Simulation summary

Task: estimate the CAM-B3LYP result for substitutional Ni on the Cu site in SnCdCu2Se3Te (No. 8) (12.5% Ni doping).
Answer: calculated largest energy gap near the Fermi level 2.899 eV, calculated HOMO-LUMO energy gap ΔEHL 2.899 eV, net spin magnetisation per cell 1 Bohr magnetons and largest on-site spin moment 0.928 Bohr magnetons

Task: estimate the HSE result for chalcopyrite copper aluminum diselenide.
Answer: calculated largest energy gap near the Fermi level 2.284 eV and calculated HOMO-LUMO energy gap ΔEHL 2.284 eV
In experiments on it, the band gap is 2.7 eV (chalcopyrite, 298 K).

Task: estimate the HSE06+D3(BJ) result for a neutral vacancy on the Mg sublattice (site 2 of 2) in ZnSn3Mg2O6 (No. 6) (24 atoms per supercell).
Answer: calculated largest energy gap near the Fermi level 1.375 eV and calculated HOMO-LUMO energy gap ΔEHL 1.375 eV

Q: What does HSE give for a neutral vacancy on the In sublattice in ordered In0.25Ga0.5Al0.25As (No. 82) (40 atoms per supercell)?
A: The calculated largest energy gap near the Fermi level is 1.281 eV and the calculated HOMO-LUMO energy gap ΔEHL is 0.000 eV.

Task: estimate the PBEsol0 result for substitutional Te on the Br site in HgBa2O2Br2 (No. 12) (1 out of 8).
Answer: calculated largest energy gap near the Fermi level 2.360 eV, calculated HOMO-LUMO energy gap ΔEHL 1.768 eV, net spin magnetisation per cell 1 Bohr magnetons and largest on-site spin moment 0.575 Bohr magnetons

Task: estimate the HSE12s result for Lu substituting for Y in Y2CoS2Te2O14 (P-1) (1 in 4).
Answer: calculated largest energy gap near the Fermi level 5.423 eV, calculated HOMO-LUMO energy gap ΔEHL 5.423 eV, net spin magnetisation per cell 6 Bohr magnetons and largest on-site spin moment 2.742 Bohr magnetons

Q: What does GGA-PBEsol give for a neutral Se-on-Sb antisite (site 3 of 4) in a sheet of Bi2Sb4SeTe8 (30-atom cell)?
A: The calculated largest energy gap near the Fermi level is 0.373 eV and the calculated HOMO-LUMO energy gap ΔEHL is 0.000 eV.

Task: estimate the HSE06+D3(BJ) result for a neutral vacancy on the Te sublattice in ordered ZnSe0.75Te0.25 (No. 25) (32 atoms per supercell).
Answer: calculated largest energy gap near the Fermi level 2.413 eV and calculated HOMO-LUMO energy gap ΔEHL 2.413 eV

Task: estimate the HSE result for Au substituting for Hg (site 2 of 3) in Hg3Zn3Se2Te4 (Pmm2) (1 in 6).
Answer: calculated largest energy gap near the Fermi level 0.411 eV and calculated HOMO-LUMO energy gap ΔEHL 0.000 eV

Task: estimate the PBE0 result for substitutional Al on the Ga site in GaSrSiH (No. 156) (1 out of 9).
Answer: calculated largest energy gap near the Fermi level 1.638 eV and calculated HOMO-LUMO energy gap ΔEHL 1.638 eV

Task: estimate the r²SCAN+rVV10 result for Ga4InBAs6 (No. 115).
Answer: calculated largest energy gap near the Fermi level 0.553 eV and calculated HOMO-LUMO energy gap ΔEHL 0.553 eV

Q: What does HSE give for substitutional Hg on the Cu site in TiCu2Rb2S4 (No. 132) (1 out of 8)?
A: The calculated largest energy gap near the Fermi level is 1.710 eV and the calculated HOMO-LUMO energy gap ΔEHL is 0.000 eV.
As measured, undoped TiCu2Rb2S4 (P42/mcm) has an optical gap of 2.19 eV (at an unstated temperature, from optical measurements).

Q: What does HSE give for ordered In0.5Ga0.25Al0.25As (No. 160)?
A: The calculated largest energy gap near the Fermi level is 0.774 eV and the calculated HOMO-LUMO energy gap ΔEHL is 0.774 eV.

Task: estimate the HSE result for Mg substituting for Ge in alpha-PbO2-type GeO2 (Pbcn) (1 in 8).
Answer: calculated largest energy gap near the Fermi level 2.139 eV, calculated HOMO-LUMO energy gap ΔEHL 1.556 eV, net spin magnetisation per cell 2 Bohr magnetons and largest on-site spin moment 0.678 Bohr magnetons
Measurements on undoped GeO2 (rutile, P42/mnm) find a band gap of 4.68 eV (10 K, optical absorption).

Q: What does evGW0@r²SCAN give for MgZn7S4Se4 (P1)?
A: The calculated largest energy gap near the Fermi level is 3.113 eV and the calculated HOMO-LUMO energy gap ΔEHL is 3.113 eV.

Task: estimate the GGA-PBEsol result for PbAl17Ga9P18As9 (No. 44).
Answer: calculated largest energy gap near the Fermi level 0.823 eV and calculated HOMO-LUMO energy gap ΔEHL 0.000 eV